Computed values

Pd2Ga3 (P-3m1) by r2SCAN → resistivity at 300 K (a) 16 μΩ cm, resistivity at 300 K (c) 26 μΩ cm
ScTi2N3 (Immm) by r2SCAN → resistivity at 300 K (a) 17 μΩ cm, resistivity at 300 K (b) 18 μΩ cm, resistivity at 300 K (c) 22 μΩ cm
DyNi2B2C (I4/mmm) by r2SCAN → resistivity at 300 K (a) 29 μΩ cm, resistivity at 300 K (c) 42 μΩ cm; vs lab value: resistivity = 41.6 μΩ cm (single crystal, in the basal plane, 295 K, in-plane resistivity)
NbAu2 (P6/mmm) by PBEsol with spin–orbit coupling → resistivity at 300 K (a) 26 μΩ cm, resistivity at 300 K (c) 7.1 μΩ cm
SrAg2Si2 (I4/mmm) by r2SCAN → resistivity at 300 K (a) 12 μΩ cm, resistivity at 300 K (c) 7.7 μΩ cm
hexagonal Laves phase MgIr2 by r2SCAN → resistivity at 300 K (a) 35 μΩ cm, resistivity at 300 K (c) 41 μΩ cm
Y3Mg7Ru (P63/mmc) by r2SCAN → resistivity at 300 K (a) 40 μΩ cm, resistivity at 300 K (c) 30 μΩ cm
Zr2Fe3Ge (P63/mmc) by PBEsol → resistivity at 300 K (a) 40 μΩ cm, resistivity at 300 K (c) 24 μΩ cm
SrIrGa6 (P4/mmm) by PBEsol with spin–orbit coupling → resistivity at 300 K (a) 22 μΩ cm, resistivity at 300 K (c) 38 μΩ cm
DyCuCd (P-62m) by r2SCAN → resistivity at 300 K (a) 30 μΩ cm, resistivity at 300 K (c) 17 μΩ cm
Co2FeGa (P4/mmm) by PBEsol → resistivity at 300 K (a) 12 μΩ cm, resistivity at 300 K (c) 9.7 μΩ cm; vs lab value: Co2FeGa (Fm-3m): resistivity = 20 μΩ cm (polycrystal, 295 K, DC four-terminal)
ScHfN2 (P4/mmm) by r2SCAN → resistivity at 300 K (a) 10 μΩ cm, resistivity at 300 K (c) 9.6 μΩ cm
TlBi2 (P6/mmm) by PBEsol with spin–orbit coupling → resistivity at 300 K (a) 49 μΩ cm, resistivity at 300 K (c) 40 μΩ cm; vs lab value: resistivity = 103.7 μΩ cm (hexagonal AlB2-type, ceramic, 300 K, four-probe resistivity)
Pd5TlAs (P4/mmm) by PBEsol with spin–orbit coupling → resistivity at 300 K (a) 16 μΩ cm, resistivity at 300 K (c) 10 μΩ cm
TiRhPdCu (Pmmm) by r2SCAN → resistivity at 300 K (a) 15 μΩ cm, resistivity at 300 K (b) 18 μΩ cm, resistivity at 300 K (c) 12 μΩ cm
Ta3W (P4/mmm) by r2SCAN → resistivity at 300 K (a) 11 μΩ cm, resistivity at 300 K (c) 11 μΩ cm
YPtIn (P-62m) by PBEsol with spin–orbit coupling → resistivity at 300 K (a) 74 μΩ cm, resistivity at 300 K (c) 29 μΩ cm
Ca2Pt3CuSi4 (P-4m2) by r2SCAN → resistivity at 300 K (a) 22 μΩ cm, resistivity at 300 K (c) 76 μΩ cm
Pr3TiSb5 (P63/mcm) by r2SCAN → resistivity at 300 K (a) 100 μΩ cm, resistivity at 300 K (c) 28 μΩ cm
Ti4GeC3 MAX phase by r2SCAN → resistivity at 300 K (a) 19 μΩ cm, resistivity at 300 K (c) 24 μΩ cm
LaCu4P3 (P4/nmm) by r2SCAN → resistivity at 300 K (a) 30 μΩ cm, resistivity at 300 K (c) 33 μΩ cm
tetratin triphosphide (R-3m) by PBEsol with spin–orbit coupling → resistivity at 300 K (a) 15 μΩ cm, resistivity at 300 K (c) 35 μΩ cm
Pd2Sn (Pnma) by r2SCAN → resistivity at 300 K (a) 19 μΩ cm, resistivity at 300 K (b) 16 μΩ cm, resistivity at 300 K (c) 24 μΩ cm
Ba3Al5 (P63/mmc) by r2SCAN → resistivity at 300 K (a) 140 μΩ cm, resistivity at 300 K (c) 120 μΩ cm
Fe6AlGe (P4/mmm) by PBEsol → resistivity at 300 K (a) 18 μΩ cm, resistivity at 300 K (c) 18 μΩ cm
Ta5Al3C (P63/mcm) by r2SCAN → resistivity at 300 K (a) 68 μΩ cm, resistivity at 300 K (c) 28 μΩ cm
1T-iridium ditelluride by PBEsol with spin–orbit coupling → resistivity at 300 K (a) 31 μΩ cm, resistivity at 300 K (c) 62 μΩ cm; vs lab value: IrTe2 (C2/m): resistivity = 120 μΩ cm (polycrystal, 300 K, PPMS resistivity)
La8GeAs3Se4 (R-3m) by r2SCAN → resistivity at 300 K (a) 22 μΩ cm, resistivity at 300 K (c) 23 μΩ cm
Hf2Ga (I4/mcm) by PBEsol with spin–orbit coupling → resistivity at 300 K (a) 52 μΩ cm, resistivity at 300 K (c) 23 μΩ cm
Y2Ir2Cu (Immm) by PBEsol with spin–orbit coupling → resistivity at 300 K (a) 46 μΩ cm, resistivity at 300 K (b) 48 μΩ cm, resistivity at 300 K (c) 44 μΩ cm
Ti4GaC3 (P63/mmc) by r2SCAN → resistivity at 300 K (a) 14 μΩ cm, resistivity at 300 K (c) 76 μΩ cm
ZnAl3 (R-3m) by r2SCAN → resistivity at 300 K (a) 3.7 μΩ cm, resistivity at 300 K (c) 3.9 μΩ cm